How well do first-principles methods describe matlockite-type BiOCl?

Lattice constant a. In the lab it is 3.883 Å (tetragonal). Calculations give 3.854 Å with HSE06+D3, 3.88 Å with DFT-PBEsol, 3.887 Å with r2SCAN+rVV10, 3.89 Å with SCAN, 3.851 Å with DFT (LDA), 3.869 Å with DFT-HSE06, 3.914 Å with rev-vdW-DF2, 3.894 Å with DFT-r2SCAN, 3.87 Å with PBE0, 3.909 Å with DFT-PBE, 3.894 Å with vdW-DF-cx, 3.886 Å with r2SCAN+D3, 3.939 Å with BEEF-vdW and 3.882 Å with r2SCANh.

Band gap. Measurements give 3.44 eV (tetragonal, powder, UV-vis diffuse reflectance), 3.19 eV (indirect) and 3.22 eV. Calculations give 6.38 eV with CAM-B3LYP, on the r2SCAN+rVV10 structure, 2.98 eV with r2SCAN+rVV10, 4.26 eV with QSGW with the vertex, on the r2SCAN+rVV10 structure, 3.63 eV with mBJ, on the r2SCAN+rVV10 structure, 3.59 eV with GW (G₀W₀@PBEsol), 2.52 eV with DFT-PBEsol, 3.58 eV with DFT-HSE06, 4.05 eV with mTASK, on the r2SCAN+rVV10 structure, 4.27 eV with GW (G₀W₀@HSE06), 3.76 eV with RS-DDH, 2.99 eV with DFT-r2SCAN, 2.74 eV with revPBE+D3, 2.65 eV with r2SCAN, corrected for spin-orbit coupling and 3.56 eV with GW (G₀W₀@PBE).

Debye temperature. In the lab it is 205 K (single crystal, calorimetric, relaxation calorimetry). Calculations give 263 K with r2SCAN+rVV10.